Simulation summary

Sr-Sn compound Sr₂Sn in Pnma, No. 62 by HSE06, with r²SCAN's spin-orbit correction → theoretical band-gap energy (Eg) in the PV cell 0.56 eV
Cu4O3 in I41/amd by r²SCAN+U+rVV10 → E_form -0.70 eV/atom
cesium copper oxide (CsCuO₂) in Cmcm, No. 63 by DFT-HSE06 → theoretical Eg 3.02 eV
barium calcium arsenide (BaCa₂As₂) in P-3m1, No. 164 by r²SCAN+rVV10 → cell volume per atom 32.5 Å³/atom
CaFe6Ga6 in Immm by DFT-r2SCAN (remark: the magnetic order is undecided) → total magnetic moment per atom 0.00 μB/atom
AgCd2AlS4 in I-42m by r²SCAN+rVV10 → density 4.41 g/cm3, energy relative to competing phases 0 meV/atom, cohesion energy 3.58 eV/atom
GdZnGaGe2 in P3m1, (10-13) surface by DFT-r2SCAN → surface energy per unit area 0.87 J m-2
La1 Ni1 O4 in P2₁/c, No. 14 by DFT-r2SCAN → shear modulus 37 GPa, tensile modulus 100 GPa
Li2 O6 Te1 Ti1 in Pnn2, No. 34 by DFT-r2SCAN → density 4.54 g/cm3, energy relative to competing phases -15 meV/atom, cohesion energy 4.90 eV/atom
BaZr2F10 in C2/c by DFT-r2SCAN → shear modulus 16 GPa, tensile modulus 42 GPa
ScTi2N3 in P-3m1 by anisotropic Eliashberg theory in PBEsol → superconducting transition temperature from anisotropic Eliashberg theory 3.5 K
C2 O1 Ti4 in C2/m, No. 12 by DFT-r2SCAN → theoretical Eg 0.00 eV
mercury beryllium selenide (HgBeSe₂) in I-42d, No. 122 by r²SCAN+rVV10 → bulk modulus B 66 GPa
manganese vanadium oxide (Mn₂V₃O₈) in C2/m, No. 12 by DFT-HSE06 → largest local moment 4.17 μB, magnetization 0.00 T, E(lowest non-FM order) − E(FM) -8 meV per magnetic atom
As1 S4 Tm5 in Immm, No. 71 by DFT-r2SCAN → bulk modulus B 105 GPa
barium nickel oxide (BaNiO₂) in Cmcm, No. 63 by r²SCAN+U → theoretical Eg 1.71 eV
LaCoAs2 in P4/nmm by r²SCAN+DMFT at 600 K with a fixed double counting → DMFT magnetic-ion character of the band-edge states (lesser of the two edge values, 0 if there is no gap or a broad band defines it) 0.00 %
chalcopyrite CdSnAs2 in I-42d by r²SCAN+rVV10 → shear modulus 25 GPa, tensile modulus 66 GPa [measured: Young's modulus = 75 GPa]
MgPt2Si2 in C2/m, (10-1) surface by DFT-r2SCAN → surface energy per unit area 1.24 J m-2
scandium vanadium oxide (Sc₄V₂O₉) in P-3c1, No. 165 by DFT-HSE06 (remark: the magnetic order is undecided) → largest local moment 1.53 μB, magnetization 0.00 T, E(lowest non-FM order) − E(FM) -6 meV per magnetic atom
scandium indium sulfide (ScIn₃S₆) in I4₁/amd, No. 141 by DFT-HSE06 → theoretical direct band gap 1.90 eV
Ca3 O8 P2 in R-3m, No. 166 by AFQMC on the volume (with the RPA's size correction) → AFQMC atomic volume 11.39 Å³/atom, volume correction ΔV/V from AFQMC 0.0 %, bulk modulus K calculated with AFQMC 114 GPa [measured: volume = 11.42 Å³/atom (diffraction), bulk modulus = 100.2 GPa (powder, 300 K, synchrotron XRD in diamond-anvil cell to 40 GPa)]
silver gallium telluride (AgGaTe₂) in I-42d, No. 122 by DFT-r2SCAN → E_form -0.34 eV/atom [measured: formation enthalpy = -119.6 kJ/mol (298 K, EMF)]
La3GdO in Pm-3m by DFT-r2SCAN → density 6.94 g/cm3, cohesion energy 4.96 eV/atom, density of states at the Fermi level 0.79 per eV per atom
ordered AuI₁.₅Br₀.₅ in P-1, No. 2 by HSE06, with r²SCAN's spin-orbit correction → theoretical band-gap energy (Eg) in the PV cell 0.81 eV
Ruddlesden-Popper Sr₃Fe₂O₇ by DFT-HSE06 → HSE06 bulk modulus 135 GPa, modulus of rigidity from HSE06 76 GPa, HSE06 Young's modulus 192 GPa
barium manganese oxide (Ba₈Mn₈O₂₁) in Pm, No. 6 by DFT-HSE06 → E_form -2.35 eV/atom
Cu2 Ge1 S2 Te1 in Imm2, No. 44 by AFQMC on cohesion (against r²SCAN) → auxiliary-field quantum Monte Carlo correction to the cohesive energy -0.01 eV/atom
Ni2P2O7 in C2/m by r²SCAN+U → bulk modulus B 150 GPa
Sb8Te3 in R-3m by rev-vdW-DF2 → density 6.42 g/cm3, energy relative to competing phases 6 meV/atom, density of states at the Fermi level 0.07 per eV per atom
strontium manganese oxide (Sr₂Mn₂O₅) in Pbam, No. 55 by r²SCAN+U → cell volume per atom 12.6 Å³/atom [measured: volume = 12.58 Å³/atom (diffraction)]
Cu6NbO8 in I422 by DFT-r2SCAN → total magnetic moment per atom 0.00 μB/atom